crystal  symmetry  system  functional  remark  top optical phonon [cm-1]  measured
anatase TiO2  I41/amd  +1% biaxial strain in the (001) plane  PBEsol+D3(BJ)  without LO-TO splitting  605  unstrained TiO2 (anatase, I41/amd): highest zone-centre phonon 639 cm⁻¹ (powder, Raman)
orthorhombic iron disulfide  -  (001) plane strained biaxially by +2%, remaining dimensions unchanged  r2SCAN  without LO-TO splitting  426  unstrained FeS2 (Pnnm): highest zone-centre phonon 455 cm⁻¹ (Raman scattering)
trigonal LiBSe2  P3m1, No. 156  -  MACE-MPA-0 (machine-learned potential)  without LO-TO splitting  655  -
L12 Pt3Ni  -  -  PET-OMat-S (machine-learned potential)  not the ground state; without LO-TO splitting  198  -